Calculated properties

crystal; symmetry; case; functional; remark; result; experiment
tetragonal MnRb2I4; I4/mmm, #139; -; MACE-MPA-0 (machine-learned potential); -; volume 45.0 Å^3/atom; -
rhombohedral Ga2GeS; R-3m, #166; -; DFT (LDA); without LO-TO splitting; highest optical phonon frequency at Γ 175 cm-1; -
cubic Zn3Hf; Pm-3m, #221; -; DFT-PBEsol; -; minimum optical phonon frequency ω_min at the Γ point (imaginary modes negative) 111.2 cm-1; -
monoclinic TlWOBr4; C2/m, #12; -; hybrid DFT (HSE06); -; theoretical electronic band gap 0.00 eV; -
RuRhAl2; Fm-3m; -; MS1; -; volume 13.2 Å^3/atom; -
tetragonal MgC2 (magnesium acetylide); P4_2/mnm, #136; -; r2SCAN+rVV10; -; "lattice constant a 3.930 Å; lattice parameter c 4.911 Å; crystal density 2.116 g/cm3; mean NN distance 1.549 Å; average bond length from Mg to its 2 closest atoms 2.156 Å"; a = 3.934, c = 5.021 Å (powder, diffraction), density = 2.07 g/cm³ (tetragonal)
tetragonal Pt8Ta; I4/mmm, #139; -0.8% strain applied along the [100] axis; DFT (r2SCAN); -; "DOS within ~0.2 eV of E_F 0.829 states/eV per atom; strain energy E_s 0.785 meV per atom; uniaxial tensile stress (negative in compression) -1.985 GPa"; -
TiPtCu2; Cmcm; -; hybrid DFT (HSE06); -; DOS within ~0.2 eV of E_F 0.541 states/eV per atom; -
orthorhombic Cd3ZnSe2Te2; Amm2, #38; -; PBEsol+D3(BJ); -; theoretical minimum direct band gap 0.410 eV; -
monoclinic In3Y6PN2; C2/m, #12; keeping the Sc6In3PN2 lattice; hybrid DFT (HSE06); -; theoretical electronic band gap 0.00 eV; -
tetragonal ZnCuPd; I4mm, #107; keeping the PdAuZn lattice; DFT (r2SCAN); without LO-TO splitting; highest optical phonon frequency at Γ 144 cm-1; -
orthorhombic Al2GaInN4; Amm2, #38; -; DFT-PBEsol; -; volume 11.9 Å^3/atom; -
orthorhombic CuRb3I2; Immm, #71; ε_biax = +1% in the (001) plane; hybrid DFT (HSE06); -; "theoretical minimum direct band gap 2.736 eV; strain energy E_s 0.485 meV per atom; mean in-plane stress σ_∥ (positive = tensile) 0.151 GPa"; -
orthorhombic YLa3S4; Cmmm, #65; -; MS-B86bl; -; DOS within ~0.2 eV of E_F 0.505 states/eV per atom; -
smithsonite (zinc carbonate); -; at a pressure of 6 GPa; DD-RSH-CAM; -; theoretical minimum direct band gap 9.435 eV; -
trigonal Hg2Zn2SeTe3; P3m1, #156; -; SG4; -; minimum optical phonon frequency ω_min at the Γ point (imaginary modes negative) 20.16 cm-1; -
monoclinic HgAu2Cl2Br2; C2, #5; -; PET-OMAD-S+D3(BJ) (machine-learned potential); -; ΔH_f -0.29 eV atom⁻¹; -
wakefieldite (yttrium orthovanadate); -; +3% shear deformation between [001] and [100]; HISS+SOC; -; minimum optical phonon frequency ω_min at the Γ point (imaginary modes negative) 107.2 cm-1; -
TiVRu2N2; Imm2; -; DFT (r2SCAN); -; "DOS within ~0.2 eV of E_F 0.615 states/eV per atom; direction-averaged Drude plasma frequency 3.803 eV; bulk resistivity × MFP, directional mean 11.56 10⁻¹⁶ Ω m²"; -
tetragonal Li2KRbSe2; P4mm, #99; biaxially strained by +3% in the (110) plane, cell otherwise fixed; DFT-PBEsol; -; static k value 9.6; -
orthorhombic SnAu2BaSe4; I222, #23; -; TASK; -; theoretical electronic band gap 1.51 eV; -
monoclinic Ti2Si2O7; C2/m, #12; -; DFT (r2SCAN); doubtful: it relaxed to a cell whose proportions differ from the given one's by over 8%; volume 11.0 Å^3/atom; -
Ba4Pd4Te3Se; Imm2; +3% biaxial strain in the (010) plane, other dimensions held; DFT (r2SCAN); doubtful: the gap is so narrow that the bands may be crossed or inverted; theoretical electronic band gap 0.05 eV; -
PbZnS2; Pmn21; -; rVV10; -; minimum optical phonon frequency ω_min at the Γ point (imaginary modes negative) 16.89 cm-1; -
Al2CO; P-4m2; -; DFT-PBEsol; without LO-TO splitting; highest optical phonon frequency at Γ 798 cm-1; -
ilmenite-type MgGeO3; R-3; -1% uniaxial strain along [0001]; DFT-PBEsol; without LO-TO splitting; highest optical phonon frequency at Γ 692 cm-1; unstrained MgGeO3 (R-3): highest zone-centre phonon = 719 cm⁻¹ (powder, 293 K, Raman spectroscopy)
orthorhombic FeNbTi; Imma, #74; -; hybrid DFT (HSE06); -; minimum optical phonon frequency ω_min at the Γ point (imaginary modes negative) 38.25 cm-1; -
monoclinic InTlCaBr2Cl2; Cm, #8; -; PET-OMAD-S (machine-learned potential); -; "transverse elastic wave velocity in the polycrystal 1.250 km/s; Debye characteristic temperature from elastic data 131.3 K"; -
rhombohedral Ga5In2P3As4; R3m, #160; -; DFT (LDA); -; volume 22.5 Å^3/atom; -
gamma-H4NBr; P4/nmm; -; SevenNet-l3i5+D3(BJ) (machine-learned potential); -; volume 11.0 Å^3/atom; volume = 11.70 Å³/atom (diffraction)
monoclinic SOI2; P2_1/m, #11; keeping the SOBr2 lattice; r2SCAN+D3(BJ); -; minimum optical phonon frequency ω_min at the Γ point (imaginary modes negative) 29.96 cm-1; -
tetragonal Pt3Pd3La4Ca2; I4/mmm, #139; -; DFT (LDA); doubtful: it includes the strain energy of another functional's geometry; ΔH_f -0.83 eV atom⁻¹; -